## Sn4Fe4Ru3OsZr4 (P-43m)
OFR2 results
remark: doubtful: it includes the strain energy of another functional's geometry
energy of mixing from ZrRuFeSn and ZrOsFeSn in the P-43m structure: 1.370 meV/atom

## Pt3VS8 (P-3m1), Ta_Pt defect (site 1 of 2), 1 in 9
vdW-DF-cx results
remark: doubtful: a missing or small moment may come from starting with too little spin, or none
spin polarisation near the Fermi level: 37.91 %
net spin moment of the cell: 3.193 μB

## LiNa3S4 (C222)
DD-r2SCANH results
computed band gap: 3.71 eV

## L12 Pt3Co (111), 11.1 Å film
DFT (PBEsol) results
surface energy: 1.94 J/m2

## CuCs5Sb2 (R-3m)
r2SCAN meta-GGA results
computed widest gap near the Fermi level: 1.311 eV
computed gap between filled and empty levels: 1.311 eV

## AlGa4As2Sb3 (Cm), Sn_Sb defect (site 3 of 3), 1 in 9
HSE06 hybrid DFT results
substitution energy: 1.26 eV

## 6R-tantalum diselenide, P_Se defect (site 4 of 4), 25% P
r2SCAN+D3(BJ) results
lattice constant a: 3.451 Å
lattice constant c: 36.80 Å
mean distance from the doped site to its 3 nearest neighbours: 2.447 Å
change in volume per atom: -3.648 %

## GaNbTa (Fmm2)
N12 results
computed band gap: 0.00 eV

## CdAt3 (C2), V_At^× defect (site 3 of 4), 32-atom cell
HLE17 results
net spin moment of the cell: 1 μB
largest spin moment on one atom: 0.118 μB

## Ge2Sn2SeSTe2 (Pm)
DFT (PBEsol) results
mean distance from S to its 6 nearest neighbours: 2.902 Å
mean distance from Se to its 6 nearest neighbours: 2.927 Å

## VTaNb3N5 (Cm)
rSCAN results
density of states within about 0.4 eV of the Fermi level: 0.154 states/eV per atom

## Heusler AlCo2Ta
optB88-vdW results
density of states within about 0.4 eV of the Fermi level: 0.603 states/eV per atom
spin polarisation near the Fermi level: -8.67 %
largest spin moment on one atom: 0.905 μB
observed: ordered moment 0.75 μB (for Co)

## Al2NbTa2, (100)-oriented slab, about 14 Å thick (on the ordered crystal's own axes)
WC results
density of states within about 0.2 eV of the Fermi level: 0.632 states/eV per atom

## CoV8 (I4/mmm)
DFT (PBEsol) results
density of states within about 0.4 eV of the Fermi level: 1.166 states/eV per atom

## NiAl6 (R-3), (0001) surface, 11.2 Å film
DFT (PBEsol) results
remark: doubtful
density of states within about 0.2 eV of the Fermi level: 0.388 states/eV per atom

## ZnAl (P4/mmm)
HISS results
density of states within about 0.4 eV of the Fermi level: 0.278 states/eV per atom

## Heusler SnPd2Hf (110) (Fm-3m), 9.2 Å film
r2SCAN+SOC results
density of states within about 0.2 eV of the Fermi level: 0.542 states/eV per atom

## Cr3Fe2Al6 (Immm)
DFT (PBEsol) results
remark: doubtful: the cell and its end members may not have kept one structure
energy of mixing from Fe5Al6 and Cr5Al6 in the Immm structure: 18.62 meV/atom

## CaSr5 (010) (Pmmn), 18.7 Å film
PET-OMat-S (machine-learned potential) results
surface energy: 0.34 J/m2

## Sc2LuYO6 (R3), V_Lu^× defect, 40-atom cell
r2SCAN meta-GGA results
net spin moment of the cell: 3 μB
largest spin moment on one atom: 0.642 μB

## Al4Ir5Ta (P4/mmm)
r2SCAN meta-GGA results
density of states within about 0.4 eV of the Fermi level: 0.193 states/eV per atom

## niobium diarsenide (C2/m)
r2SCAN meta-GGA results
energy of formation: -0.62 eV/atom

## AlZnPS, (11-20)-oriented slab, about 13 Å thick (on the ordered crystal's own axes), with N for the outermost P
HSE06 hybrid DFT results
electron affinity: 3.16 eV

## Cd2Mg2TeSe3 (C2)
HSE06 hybrid DFT results
computed band gap: 2.34 eV

## GaTi2C (11-20) (R-3m), 4.6 Å film
r2SCAN+SOC results
surface energy: 2.54 J/m2

## Y2SnTe4 (C2/m), (001) surface, 20.3 Å film
PET-MAD-S 1.6 (machine-learned potential) results
surface energy: 0.89 J/m2

## YB2C (Pbam), (010) surface, 13.6 Å film
PET-OMat-S (machine-learned potential) results
surface energy: 2.75 J/m2

## wolframite-type magnesium tungstate (P2/c)
r2SCAN meta-GGA results
lattice constant a: 4.685 Å
lattice constant b: 5.686 Å
lattice constant c: 4.923 Å
observed: a = 4.686, b = 5.674, c = 4.927 Å (powder XRD, on the paper's own axes)

## Pd9MnHf2 (P4/mmm), Nb_Hf defect, 1 in 4
DFT (PBEsol) results
substitution energy: 1.54 eV

## Cu4AgPt3 (Pmm2)
r2SCAN meta-GGA results
energy of formation: -0.08 eV/atom

## Ni2ZrMg, (010)-oriented slab, about 10 Å thick (on the ordered crystal's own axes)
BEEF-vdW results
density of states within about 0.2 eV of the Fermi level: 0.822 states/eV per atom

## In2GaTe2Se (I4mm), (100) surface, 6.3 Å film
HSE06 hybrid DFT results
computed band gap: 0.00 eV